{"compound": "Ga₃InTe₂Se₂", "space_group": "P3m1", "system": "-1.6% biaxial strain in the (0001) plane", "method": "vdW-DF-cx", "volume [Å³/atom]": 28.3}
{"compound": "B2 AlRu", "space_group": "Pm3̄m", "system": "-2.4% biaxial strain in the (001) plane", "method": "revTPSS", "volume [Å³/atom]": 12.9, "expt.": "unstrained AlRu (Pm-3m): volume 13.39 Å³/atom (diffraction)"}
{"compound": "Sn₇Si₅", "space_group": "P3m1", "system": "-2% biaxial strain in the (0001) plane", "method": "GGA-PBE", "volume [Å³/atom]": 28.6}
{"compound": "L12 TaCo3", "space_group": "Pm-3m", "system": "-3% biaxial strain in the (111) plane", "method": "CHGNet 0.3.0 (machine-learned potential)", "volume [Å³/atom]": 11.8, "expt.": "unstrained TaCo3 (Pm-3m): volume 12.36 Å³/atom (diffraction)"}
{"compound": "Hg2ZnTe3", "space_group": "C2", "method": "GGA-PBEsol", "volume [Å³/atom]": 28.4}
{"compound": "Sb₂WSe₆", "space_group": "Aea2", "method": "PET-OMAD-S (machine-learned potential)", "volume [Å³/atom]": 26.2}
{"compound": "Ti₂CSn MAX phase", "system": "-0.8% biaxial strain in the (0001) plane", "method": "GGA-PBEsol", "volume [Å³/atom]": 14.4}
{"compound": "Ge2InSbS5", "space_group": "R3m", "method": "rev-vdW-DF2", "volume [Å³/atom]": 22.5}